DFT results

crystal & symmetry & case & observed & functional & remark & result \\
\hline
(0 0 1) HfCrAl$_4$ surface & Pmma & film 19.7 angstroms in thickness & - & HSE12 & - & total magnetic moment per atom 0.47 μ_B/atom \\
Hf$_5$TiC$_3$N$_3$ & P3m1 & substitutional B impurity at the N site (site 2 of 3), 1-in-9 replacement & - & HSE06 & - & substitution energy 1.89 eV \\
Pb2SSe & P4/nmm & (100) surface, 13.0 Å film & - & HSE03 & - & valence band maximum below the vacuum level 4.77 eV \\
BaSnZnSb2 & Cc & neutral Sn-on-Zn antisite, 30-atom cell, from the pure elements & - & r²SCAN+SOC & doubtful: it includes the strain energy of another functional's geometry & defect formation enthalpy ΔH$_f$ 1.01 eV \\
NiTi & Pnma & - & NiTi (P21/m): volume 13.68 Å³/atom (diffraction) & r2SCAN & - & atomic volume 13.4 Å³ per atom \\
Y$_2$RhPd & P4/mmm & - & - & r²SCAN+rVV10 & - & electronic DOS in a window of about ±0.4 eV centered on the Fermi energy 0.527 states/eV per atom \\
CsRbTe & P4/nmm & substitutional Sb impurity at the Te site, 1-in-8 replacement & - & TM & doubtful: it includes the strain energy of another functional's geometry & substitution energy 2.63 eV \\
Cr$_5$Pt$_3$ & Cmmm & substitutional Fe impurity at the Pt site (next to 8 Cr and 4 Pt), 1-in-12 replacement & - & PBEsol & doubtful & electronic DOS in a window of about ±0.4 eV centered on the Fermi energy 0.975 states/eV per atom; spin polarization near E$_F$ 5.91 %; total magnetic moment per cell 10.18 μB; largest atomic spin magnetic moment 2.179 μB \\